cubic Cs2TiI6 | Boltzmann transport at a constant relaxation time (r2SCAN's bands fitted to HSE06's, with spin-orbit coupling) | conductivity mass with 10²¹ holes per cm³ at 600 K: 1.27 mₑ | Seebeck coefficient with 10²¹ holes per cm³ at 600 K from the bands alone: 149 μV/K | ratio of the best axis's peak power factor with electrons at 600 K to the worst axis's at that doping: 1.0 | ratio of the best axis's peak power factor with holes at 600 K to the worst axis's at that doping: 1.0 | complexity factor with 10²¹ electrons per cm³ at 600 K: 1.1 | complexity factor with 10²¹ holes per cm³ at 600 K: 3.7
SrAuSi3 (I4mm) | r²SCAN | net magnetic moment: 0.00 μB per atom
tetragonal RbCO (I4/mmm) | r²SCAN | static dielectric constant: 6.3
cubic KAlO2 | r²SCAN | formation energy: -2.73 eV per atom [observed: KAlO2 (Pbca): formation enthalpy -1141 kJ/mol, or -2.956 eV/atom (298 K)]
rhombohedral InGeTe3 (R-3), carriers: electrons | HSE | electron mass in HSE06, in the lightest direction: 0.12 mₑ | electron mass in HSE06, in the heaviest direction: 0.32 mₑ | assured density-of-states mass of the electrons in HSE06: 0.15 mₑ | complexity factor of the electrons in HSE06: 1.1 | assured complexity factor of the electrons in HSE06: 1.1 | least vertical distance from the electrons' band to the next, near its edge, in HSE06: 0.41 eV
cubic Ti2N (Fd-3m) | r²SCAN | density: 4.92 g/cm³ | cohesive energy: 6.09 eV/atom | states at Fermi level: 0.765 per eV per atom [observed: Ti2N (P42/mnm): density 4.91 g/cm³ (X-ray density)]
wurtzite-derived Zn3WN4 | TASK | calculated band gap: 3.39 eV [observed: band gap 4.0 eV (powder, diffuse reflectance)]
tetragonal TmPt7Sn2 (I4/mmm) | r2SCAN with the coupling to phonons | Sommerfeld coefficient γ in r2SCAN: 12.27 mJ/(mol K²)
Sr6YMn(BO3)6 (P-1), temperature: 300 | HSE (remark: without scattering by spins) | lattice thermal conductivity in its best direction at 300 K by the Boltzmann equation in HSE06: 1.72 W/(m K) | mean lattice thermal conductivity with one isotope of each element at 300 K by the Boltzmann equation in HSE06: 1.57 W/(m K) | lattice thermal conductivity along a at 300 K by the Boltzmann equation in HSE06: 1.55 W/(m K) | lattice thermal conductivity along b at 300 K by the Boltzmann equation in HSE06: 1.55 W/(m K) | lattice thermal conductivity along c at 300 K by the Boltzmann equation in HSE06: 1.46 W/(m K)
SrSnGeO5 (P-1) | r²SCAN | volume: 13.6 Å³ per atom
hexagonal AgCuGa2O4(21-30) surface (P-6m2) | r²SCAN | surface energy: 1.09 J/m²
MgCd2Se3 (Imm2) | Boltzmann equation in r2SCAN+rVV10 | share of the lattice thermal conductivity that is tunnelling between modes at 300 K by the Boltzmann equation in r2SCAN: 1.65 % | ratio of the best direction's lattice thermal conductivity to the worst's at 300 K by the Boltzmann equation in r2SCAN: 1.33 | lattice thermal conductivity in its worst direction at 300 K by the Boltzmann equation in r2SCAN: 4.21 W/(m K) | mean width of the phonons, as a share of their frequency, at 300 K by the Boltzmann equation in r2SCAN: 1.76 % | mean lattice thermal conductivity at 300 K by the Boltzmann equation in r2SCAN: 4.91 W/(m K) | mean lattice thermal conductivity in r2SCAN with dispersion forces at 300 K in grains of 20 nm: 1.39 W/(m K)
Cd2Ge2Sb3P (C2) | r2SCAN+rVV10 | shear modulus: 26 GPa | Young's modulus: 67 GPa
delta-WC(21-30) surface | r²SCAN | surface energy: 4.12 J/m² [observed: WC (P-6m2): mean surface energy 2.8 J/m²]
cubic MgBe3Te4 (P-43m) | r²SCAN | formation energy: -0.55 eV per atom
Zn5Te4S (P3m1) | DD-RSH-CAM with spin-orbit coupling | calculated excess of the least direct gap over the band gap by DD-RSH-CAM: 0.00 eV